Calculated properties

compound & space group & system & method & remark & result & experiment \\
\hline
TiSnSe4 & P3m1 & Bi substituting for Ti, 1 in 4 & PBE+D3(BJ) & - & substitution energy E$_{sub}$ 2.68 eV & - \\
tetragonal Ba2 O6 Ti1 Zr1 & #99 & nitrogen-for-oxygen substitution (N$_\text{O}$) (next to 1 Ti), 1-in-24 replacement & r2SCAN & - & net μ$_{spin}$ per cell 1 μB; largest atomic spin magnetic moment 0.580 μB & - \\
hexagonal Ag1 Ru1 (11-20) surface & #187 & film 8.1 angstroms in thickness & PBE & - & electronic density of states near the Fermi level (within about 0.2 eV) 1.062 states/eV per atom & - \\
In & I4/mmm & - & LDA & - & electronic density of states near the Fermi level (within about 0.2 eV) 0.438 states/eV per atom; Fermi-surface average of v$_{F}$ 14.79 10⁵ m/s & - \\
cubic perovskite BaMoO3 & Pm-3m & - & WC & - & electronic density of states near the Fermi level (within about 0.4 eV) 0.368 states/eV per atom & - \\
rock salt strontium telluride (110) surface & #225 & film 11.7 angstroms in thickness & vdW-DF & - & electron affinity (EA) 2.16 eV & SrTe (Fm-3m): electron affinity = 2.4 eV (temperature dependence of conductivity and thermionic emission) \\
orthorhombic scandium tantalate & #36 & - & MACE-MPA-0 (machine-learned potential) & - & mean atomic volume 13.0 Å^3/atom & - \\
monoclinic Al1 In2 N2 P1 & #8 & neutral vacant aluminum site (Va$_\text{Al}$) (next to 1 N), 36-site supercell & r2SCAN & - & greatest distance moved by any host atom 0.632 Å & - \\
FeB-type titanium monosilicide (001) surface & - & film 7.4 angstroms in thickness & PBEsol & - & γ$_{surf}$ 2.71 J/m² & - \\
Nb5CN4 & I4/m & - & PET-OMat-S (machine-learned potential) & - & Hill-averaged shear modulus G$_{H}$ 117.4 GPa; Young's modulus E in the Hill approximation 309.6 GPa; elastic tensor component C$_{11}$ 490.3 GPa; elastic tensor component C$_{12}$ 216.5 GPa; elastic tensor component C$_{13}$ 128.2 GPa; elastic tensor component C$_{33}$ 630.5 GPa & - \\
aluminum phosphide & - & (110) film, ca. 10 Å thick, outermost phosphorus exchanged for nitrogen & PBEsol & - & mean nearest-neighbour (NN) spacing 2.112 Å; vertical distance between the top and bottom atoms 6.564 Å; separation between a replacement atom and the closest atom in the rest of the thin film 1.876 Å & - \\
cubic Ni1 Pt1 Si1 (110) surface & #216 & film 5.8 angstroms in thickness & LDA & - & vacuum work function 5.04 eV & - \\
SnO & - & neutral Sn vacancy in a sheet, 36-atom cell & r2SCAN & - & vacuum work function 5.48 eV & - \\
rhombohedral Br3 Cs1 I3 Rb1 S1 & #160 & - & HSE06 & - & theoretical energy gap 1.59 eV & - \\
orthorhombic ordered Hf$_{0.5}$Ti$_{0.5}$B$_{2}$ & #71 & - & PET-OMAD-S (machine-learned potential) & - & compression modulus 235 GPa & - \\
trigonal C1 Ta1 W1 & #156 & silicon-for-carbon substitution (Si$_\text{C}$), 1-in-9 replacement & SCAN & - & electronic density of states near the Fermi level (within about 0.4 eV) 0.341 states/eV per atom & - \\
InGa3N4 & P3m1 & Fe substituting for Ga (site 3 of 3), 1 in 12 & r2SCAN & doubtful: it includes the strain energy of another functional's geometry & substitution energy E$_{sub}$ 1.53 eV & - \\
monoclinic ordered Ge$_{0.25}$Si$_{0.75}$O$_{2}$ & #5 & neutral germanium on the silicon site (Ge$_\text{Si}$) (site 1 of 2), 24-site supercell & PBEsol & - & average outward breathing displacement of the defect's nearest neighbours 0.119 Å; greatest distance moved by any host atom 0.159 Å & - \\
FeB-type HfSi & Pnma & (100) surface, 10.3 Å film & r2SCAN & - & γ$_{surf}$ 2.62 J/m² & - \\
rhombohedral chromium(III) chloride & - & sheet, 1-layer slab & LDA & - & largest atomic spin magnetic moment 3.121 μB & - \\
monoclinic ordered ZrSi$_{0.5}$Ge$_{0.5}$ (010) surface & #11 & film 7.7 angstroms in thickness & PW91 & doubtful: it includes the strain energy of another functional's geometry & γ$_{surf}$ 1.67 J/m² & - \\
trigonal Hg2 Mg1 S2 Se1 (11-20) surface & #156 & film 6.3 angstroms in thickness & HSE06 & - & theoretical E$_{g}$ (direct) 2.269 eV & - \\
TaSi & Fm-3m & - & PBEsol & - & electronic density of states near the Fermi level (within about 0.4 eV) 0.600 states/eV per atom & - \\
NbSiC2 & P63mc & (11-20) surface, 4.8 Å film & r2SCAN & doubtful: it includes the strain energy of another functional's geometry & γ$_{surf}$ 1.81 J/m² & - \\